First-principles data

Ta$_{3}$Nb$_{2}$Au (space group P4/mmm)
functional: r2SCAN
volume: 18 Å^3/atom

TaSe2 (space group P-6m2), S substituting for Se (site 1 of 4), 1 in 24
functional: PET-OMAD-S (machine-learned potential)
remark: doubtful: it includes the strain energy of another functional's geometry
substitution energy: -0.4 eV

alpha-PbO2-type SnO2 (space group Pbcn), Au substituting for Sn, 12.5% Au
functional: HSE06
calculated widest band gap in the vicinity of the Fermi level: 1.545 eV
calculated gap between the highest occupied and lowest unoccupied levels: 1.545 eV
net spin magnetic moment per cell: 1 μB
largest local spin magnetic moment μ$_{spin}$: 0.414 μB
measured: SnO2 (Pbcn): band gap = 3.74 eV (film, optical transmission)

Y$_{5}$Bi$_{4}$Se (100) surface (space group I4/m), slab thickness = 4.8 Å
functional: HISS
calculated E$_{g}$: 0.0 eV

PdIn4 (space group P4/nbm), (001) surface, 17.4 Å film
functional: CHGNet 0.3.0 (machine-learned potential)
surface energy per unit area: 0.1 J m⁻²

Pt5Ag (space group P4/mmm), (110) surface, 3.9 Å film
functional: MS-PBEl
density of electronic states g(E) within roughly 0.2 eV on either side of the Fermi level: 1.380 states/eV per atom

Cu$_{2}$GeTe$_{3}$ (space group Cc)
functional: r2SCAN+SOC
density of electronic states g(E) within roughly 0.4 eV on either side of the Fermi level: 0.195 states/eV per atom

MnFeS$_{2}$ (space group P-4m2), 2D form, 1-layer slab
functional: LDA
work function φ: 5.2 eV

FeRh2Al3 (space group P4/mmm)
functional: LAK
density of electronic states g(E) within roughly 0.4 eV on either side of the Fermi level: 0.345 states/eV per atom

Ti$_{3}$Mo$_{2}$Al (space group P4/mmm), $\mathrm{Al_{Mo}}^{0}$, 24 atoms per supercell
functional: PBEsol
density of electronic states g(E) within roughly 0.4 eV on either side of the Fermi level: 0.919 states/eV per atom

NbW$_{3}$Mo$_{2}$ (space group P4/mmm), $\mathrm{V_{W}}^{0}$ (next to 4 Mo and 4 W), 24 atoms per supercell
functional: optB88-vdW
density of electronic states g(E) within roughly 0.4 eV on either side of the Fermi level: 0.677 states/eV per atom

Fe$_{5}$Co$_{3}$NiPd (space group Cm)
functional: PBEsol
magnetization M: 2.0 Bohr magnetons per atom

InGaNAs (space group Cm), C substituting for N (next to 1 Ga and 3 In), 1 in 8
functional: HSEsol
density of electronic states g(E) within roughly 0.4 eV on either side of the Fermi level: 0.120 states/eV per atom

ordered Sc$_{3}$Ga$_{0.25}$Al$_{0.75}$ (space group P4/mmm), $\mathrm{V_{Sc}}^{0}$ (site 3 of 5), 32 atoms per supercell
functional: r2SCAN
average outward breathing displacement of the defect's nearest neighbours: -0.089 angstrom
largest displacement of a host atom: 0.154 angstrom

MgZn2-type ZrRe$_{2}$
functional: r2SCAN
ΔH$_{f}$: -0.4 eV per atom

InAlBP$_{3}$ (11-20) surface (space group P3m1), slab thickness = 9.3 Å
functional: rMS-RPBEl
ionisation energy: 5.0 eV

SrGaSiH (11-20) surface (space group P3m1), slab thickness = 6.2 Å
functional: r2SCAN
remark: doubtful
minimum nearest-neighbour distance: 1.621 angstrom

Ru$_{2}$IrCuAl$_{2}$ (110) surface (space group P4/mmm), slab thickness = 8.4 Å
functional: PET-MAD-S 1.6 (machine-learned potential)
surface energy per unit area: 2.3 J m⁻²

RhNi$_{3}$Ag$_{2}$ (space group P1)
functional: HSE12s
remark: doubtful: the cells may differ in a second way, such as a distortion that only some of them made, so their differences needn't come from the stated change
magnetization M: 0.6 Bohr magnetons per atom

HfPdSi (space group P2$_{1}$/m)
functional: HSE12s
calculated E$_{g}$: 0.0 eV

CoPt3 (space group Pm-3m), Ga substituting for Pt, 8.33% Ga
functional: PBEsol
density of electronic states g(E) within roughly 0.4 eV on either side of the Fermi level: 1.239 states/eV per atom
spin polarization around the Fermi energy: -48.74 %
net spin magnetic moment per cell: 10.49 μB
largest local spin magnetic moment μ$_{spin}$: 1.866 μB

tetragonal Ag2CuSnSe4 (space group I-42m)
functional: HSE06
density of electronic states g(E) within roughly 0.4 eV on either side of the Fermi level: 0.431 states/eV per atom

NiAl$_{7}$ (space group Fm-3m), $\mathrm{Si_{Al}}$ (next to 12 Al), 1 of 28 replaced
functional: PBEsol
density of electronic states g(E) within roughly 0.4 eV on either side of the Fermi level: 0.425 states/eV per atom

TiIrCuAl (110) surface (space group F-43m), slab thickness = 8.5 Å
functional: vdW-DF-cx
work function φ: 4.1 eV

InAsS4 (space group I-4), Zn substituting for In, 1 in 5
functional: PBEsol
remark: doubtful: the moment doesn't fit the electron count, so bands are partly filled on this k-mesh
calculated widest band gap in the vicinity of the Fermi level: 1.600 eV
calculated gap between the highest occupied and lowest unoccupied levels: 0.000 eV

thortveitite-type Y$_{2}$Si$_{2}$O$_{7}$, $\mathrm{Mn_{Si}}$, 1 of 6 replaced
functional: r2SCAN
substitution energy: 4.9 eV

Ta$_{2}$Mn$_{3}$Si (space group P6$_{3}$/mmc)
functional: PET-OMat-S (machine-learned potential)
remark: without LO-TO splitting
highest optical phonon frequency at Γ: 431 1/cm

tetragonal perovskite BaTiO$_{3}$
functional: AK13
calculated widest band gap in the vicinity of the Fermi level: 2.258 eV
calculated gap between the highest occupied and lowest unoccupied levels: 2.258 eV
measured: band gap = 3.2 eV (tetragonal, approximate)

In$_{5}$Ga$_{2}$Te$_{5}$Se$_{2}$ (space group P1), $\mathrm{V_{In}}^{0}$ (site 2 of 5), 42-site supercell, all Δμ = 0 relative to the elemental phases
functional: PET-OMat-S (machine-learned potential)
ΔE$_{f}$: 0.6 eV

ordered Ta$_{0.75}$Nb$_{0.25}$Mo (space group Im-3m)
functional: PBEsol
remark: doubtful
arithmetic mean of the Voigt and Reuss shear moduli: 94.90 GPa
polycrystalline Young's modulus (Hill): 252.2 GPa
elastic tensor component C$_{11}$: 420.5 GPa
polycrystalline Poisson's ratio ν (Hill average): 0.329
polycrystalline P-wave velocity: 5.352 km s⁻¹
polycrystalline shear wave velocity: 2.704 km s⁻¹

MgRuNiGa (space group F-43m), (110) surface, 10.5 Å film
functional: r2SCAN
mean nearest-neighbor separation: 2.530 angstrom
z$_{max}$ − z$_{min}$ of the slab's atomic positions: 9.101 angstrom
minimum nearest-neighbour distance: 2.451 angstrom

NbRu$_{6}$Al$_{5}$ (001) surface (space group Immm), slab thickness = 6.4 Å
functional: PBEsol
work function φ: 4.7 eV